Simulation summary

- thiospinel CuTi₂S₄(3 1 0) surface: DFT-r2SCAN surface energy σ 0.69 J m-2
- trigonal Gd₂SnI₂(0001) surface (P3̄m1): r²SCAN+rVV10 surface energy σ 0.10 J m-2
- orthorhombic GeAs₄O₁₂ (Pbcn): HSEsol calculated bandgap 4.57 eV
- orthorhombic ScSbTe (Pnma): r²SCAN+rVV10 formation energy from the elements -0.99 eV/atom
- trigonal TaCo₃Ga₂ (P3̄m1): r²SCAN+rVV10 mean atomic volume 12.4 Å³/atom
- tetragonal Ca₄ZnO₅ (I4): DFT-r2SCAN G-modulus 69 GPa, Young's modulus 174 GPa
- orthorhombic ScTi₄N₅ (Immm): PBEsol with the coupling to phonons linear specific heat coefficient 13.73 mJ/(mol K²)
- spinel ZnSc₂Se₄: Boltzmann equation in r²SCAN proportion of κL due to wave-like phonon tunnelling at 300 K (Boltzmann equation, r2SCAN) 3.75 %, ratio of maximum to minimum directional lattice thermal conductivity at 300 K from the Boltzmann transport equation with the r2SCAN functional 1.00, lowest principal lattice thermal conductivity at 300 K from the phonon Boltzmann equation with r2SCAN force constants 6.62 W/(m K), average phonon linewidth-to-frequency ratio at 300 K from the Boltzmann transport equation with r2SCAN 1.39 %, average lattice thermal conductivity at 300 K (r2SCAN) 6.62 W/(m K)
- trigonal Nb₃SBr₄Cl₃ (P3m1): HSE06, with r²SCAN's spin-orbit correction calculated band gap energy Eg of the photodiode material 1.71 eV
- trigonal Na₂TiF₆ (P321): DFT-HSE06 calculated lowest direct bandgap 7.30 eV, mass per unit volume 2.71 g/cm³, energy above the lowest-energy combination of other phases -66 meV per atom; vs measured: Na2TiF6 (hexagonal, P-3m1): density 2.78 g/cm³
- monoclinic Ti₄ON (P2/m): DFT-r2SCAN electron-phonon resistivity at 300 K 43.6 micro-ohm cm
- TlIn3Se4 (I422): r²SCAN+rVV10 net spin moment 0.00 μ_B/atom
- orthorhombic Hf₂ZrSb (Cmcm): DFT-r2SCAN K0 113 GPa
- wolframite-type ScNbO₄: QSGW lowest direct quasiparticle bandgap at the QSGW level 6.68 eV; vs measured: optical gap 4.8 eV (from a fit with excitons, not a Tauc plot, at room temperature, by diffuse reflectance, on a powder)
- tetragonal Mg₂TiO₄ (P4₁22), temperature: 300: Boltzmann equation in r²SCAN+U κl,avg at T = 300 K from r²SCAN+U 14.16 W/(m K), lowest directional κL at 300 K (r2SCAN+U, phonon BTE) 13.96 W/(m K), ratio of maximum to minimum directional lattice thermal conductivity at 300 K from the Boltzmann transport equation with r2SCAN+U 1.04, mean relative phonon linewidth at 300 K (BTE, r2SCAN+U) 1.49 %, relative contribution of phonon coherences to the lattice thermal conductivity at 300 K (BTE, r2SCAN+U) 5.46 %
- Ca6SnO8 (Fm-3m): r²SCAN with independent particles and HSE06's gap, at 589 nm double refraction at 589 nm (if that is longer than the direct-gap wavelength) 0.000, n at 589 nm (for ħω < direct Eg) 1.82
- monoclinic GaGeO₃ (C2/c): DFT-r2SCAN K0 114 GPa
- Sc3IrAl3Si2 (P-62m): DFT-PBEsol K0 121 GPa
- monoclinic Ni₄O(PO₄)₂ (P2₁/c): r²SCAN+U mean atomic volume 10.4 Å³/atom
- rhombohedral Mg₃TeO₆ (R3̄): DFT-r2SCAN calculated bandgap 4.00 eV
- trigonal ordered Ga₀.₅Al₀.₅N (P3m1): AMSET without the carriers' screening of phonons (r²SCAN's bands fitted to HSE06's, with spin-orbit coupling) AMSET-calculated hole mobility μh at 600 K 9 cm²/(V s), peak thermoelectric power factor (PF) for holes calculated with AMSET at 600 K 10.8 μW/(cm K²), AMSET-predicted Seebeck coefficient α at nh = 10¹⁹ cm⁻³ and T = 600 K 475 μV K⁻¹, p-type zT_max at 600 K for an assumed κ_lat 0.47, hole drift mobility along the second-best axis at T = 600 K from AMSET 11 cm²/(V s), polar optical phonon scattering rate of holes in the pure crystal at 600 K 100.1 per ps
- Nb4WSe10 (R3m): r²SCAN+rVV10 (remark: the magnetic order is undecided) largest atom-resolved magnetic moment 0.53 μB, saturation magnetisation μ_0M_s 0.12 T, Fermi-level spin polarization magnitude 67 %, FM stabilisation energy against the most favourable competing order 0.0 meV per magnetic atom
- PbB4O7 (Pmn21): Boltzmann equation in r²SCAN proportion of κL due to wave-like phonon tunnelling at 300 K (Boltzmann equation, r2SCAN) 5.25 %, ratio of maximum to minimum directional lattice thermal conductivity at 300 K from the Boltzmann transport equation with the r2SCAN functional 1.65, lowest principal lattice thermal conductivity at 300 K from the phonon Boltzmann equation with r2SCAN force constants 6.41 W/(m K), average phonon linewidth-to-frequency ratio at 300 K from the Boltzmann transport equation with r2SCAN 0.89 %, average lattice thermal conductivity at 300 K (r2SCAN) 8.98 W/(m K)
- Mn6Ga2C (P4/mmm): DFT-r2SCAN net spin moment 0.56 μ_B/atom
- Heusler ScCu2In (Fm-3m): r²SCAN+rVV10 mass per unit volume 7.50 g/cm³, energy above the lowest-energy combination of other phases 8 meV per atom, E_coh per atom 4.15 eV/atom, total density of states (TDOS) at EF 0.35 per eV per atom
- tetragonal MgGa₂SnN₄ (I4̄2m): DFT-r2SCAN formation energy from the elements -0.53 eV/atom
- cubic antiperovskite Ca₃BiN: HSE06 with spin-orbit coupling n-side electron DOS mass 0.52 m_e, calculated offset of the lowest direct gap above the band gap 0.00 eV
- cubic Ca₈N₅(2 1 1) surface (F4̄3m): DFT-r2SCAN surface energy σ 0.82 J m-2
- monoclinic KNiSbO₄ (Cm): r²SCAN+U K0 76 GPa
- hexagonal Ta₃S₄ (P6₃/m): HSE06, intrinsic part, bands filled at 300 K spin Hall conductivity (HSE06) -39 ħ/e S/cm, HSE06 intrinsic SHC for a spin current polarized along its flow direction 143 ħ/e S/cm
- monoclinic ordered CdGeAs₀.₅P₁.₅ (C2): AMSET without the carriers' screening of phonons (r²SCAN's bands fitted to HSE06's, with spin-orbit coupling) ratio of POP to total scattering rate for electrons in the pristine crystal at T = 300 K 93 %, n-type power factor anisotropy at 300 K (AMSET, best-axis peak over worst-axis value at the same doping) 1.1, maximum n-type power factor along the best axis at 300 K (AMSET) 8.9 μW/(cm K²), electron conductivity σn at 300 K (10¹⁹ electrons/cm³, AMSET) 1207 S/cm, electron drift mobility μ computed using AMSET at a carrier density of 10¹⁹ cm⁻³ and 300 K 753 cm²/(V s)
- Ag2InBS4 (I-4): r²SCAN+rVV10 G-modulus 12 GPa, Young's modulus 35 GPa